First-principles data

PET-MAD-S 1.6 (machine-learned potential) gives Zr3CuAl3Si2 [P-62m] a formation energy of -0.66 eV per atom. TASK gives orthorhombic calcium dioxide [Immm] a calculated electronic band gap of 3.21 eV. PBEsol predicts that orthorhombic GaInLu<sub>2</sub>N<sub>4</sub> [Amm2] (remark: doubtful) has a hole eff. mass (directional harmonic avg.) of 1.162 m₀. r2SCAN gives Ir4Cd4AlB [C2/m] (on the lattice of Ir4In4AlB) a nearest-neighbor distance averaged over all atoms of 2.415 Å and a mean distance between the cadmium site and the 9 closest atoms of 2.923 Å. r2SCAN gives AgZnAsO4 [I-4] a formation energy of -1.22 eV per atom. HSE06 predicts that cubic Ni<sub>4</sub>RhTa [F-43m] (-1.5% biaxial strain in the (001) plane) has a mean atomic volume of 11.7 Å³ per atom. SevenNet-0 (machine-learned potential) predicts that tetragonal Mg<sub>3</sub>RhSc<sub>4</sub> [P4/mmm] (remark: doubtful: it relaxed to a cell whose proportions differ from the given one's by over 8%) has an elastic stiffness constant C<sub>44</sub> of 21.66 GPa, a ν<sub>H</sub> of 0.397, a longitudinal sound velocity v<sub>l</sub> (polycrystalline) of 4.741 km s⁻¹, a speed of sound (shear waves, polycrystal) of 1.963 km s⁻¹ and a Debye temperature from elastic wave velocities of 237.6 K. MACE-MPA-0 (machine-learned potential) predicts that trigonal MoP<sub>2</sub>Ti [P-3m1] (remark: without LO-TO splitting) has a highest phonon wavenumber at q = 0 (without LO–TO splitting) of 418 1/cm. PET-OMAD-S (machine-learned potential) predicts that monoclinic As<sub>4</sub>PdPt [P2<sub>1</sub>/c] has a mean atomic volume of 17.9 Å³ per atom. optB88-vdW gives rock-salt PbSe [Fm-3m] (+1.8% shear strain between [001] and [110]) an E(ε) − E(0) of 0.497 meV per atom and a stress in shear of 0.301 GPa. LAK predicts that trigonal Ba<sub>3</sub>O<sub>9</sub>TiZr<sub>2</sub> [P-3m1] (remark: doubtful: it includes the strain energy of another functional's geometry) has a formation energy of -3.59 eV per atom. vdW-DF-cx predicts that cubic AgCdCuSc [F-43m] (remark: doubtful: it includes the strain energy of another functional's geometry) has a formation energy of -0.23 eV per atom. PBEsol+DMFT gives tetragonal Ni<sub>2</sub>Ta<sub>2</sub>Y [I4/mmm] a largest lasting magnetic moment of any d shell in the paramagnetic regime of 0.079 Bohr magnetons, a maximum short-time (τ = 0) d-shell moment of 1.061 Bohr magnetons and a quasiparticle mass enhancement of 1.101. PBEsol gives Na2InNbO4 [I-42m] a CBM effective mass of 0.60 m₀. PBEsol+D3(BJ) predicts that MgZnCd2Te2Se2 [Cm] (remark: doubtful: it includes the strain energy of another functional's geometry) has a formation energy of -0.49 eV per atom. SCAN gives rhombohedral Cu<sub>3</sub>S<sub>3</sub>TaTe [R3m] (remark: doubtful: it includes the strain energy of another functional's geometry) a formation energy of -0.62 eV per atom. MACE-MPA-0 (machine-learned potential) gives tetragonal CSi<sub>6</sub>Sn [P-42m] (+2.4% biaxial strain in the (001) plane) a mean atomic volume of 19.0 Å³ per atom. r2SCAN gives tetragonal CuFr<sub>5</sub>O<sub>2</sub>Te [P4/mmm] (-1% biaxial strain in the (110) plane) (remark: without LO-TO splitting) a highest phonon wavenumber at q = 0 (without LO–TO splitting) of 612 1/cm. r2SCAN gives orthorhombic MoPt<sub>2</sub> [Immm] (-1.5% uniaxial strain along [100]) a mean atomic volume of 15.0 Å³ per atom. In experiments on unstrained MoPt2 (Immm), the volume is 14.77 Å³/atom (diffraction). MACE-MPA-0 (machine-learned potential) predicts that orthorhombic Ga<sub>3</sub>In<sub>2</sub>P<sub>3</sub>SeTe<sub>2</sub> [Pmm2] has a formation energy of -0.37 eV per atom. r2SCAN+D4 predicts that tetragonal Br<sub>2</sub>CaClSbSr<sub>2</sub> [P4/mmm] has a calculated electronic band gap of 1.78 eV. r2SCAN predicts that triclinic NbO<sub>12</sub>Ta<sub>5</sub>Zr<sub>2</sub> [P1] has a formation energy of -2.87 eV per atom. B3LYP+SOC predicts that Na2BaSnCl6 [R3] (on the lattice of Na2SrSnCl6) has a calculated electronic band gap of 5.11 eV. TASK predicts that rhombohedral La<sub>2</sub>O<sub>6</sub>PdZn [R-3] has a calculated minimum direct energy gap of 1.948 eV.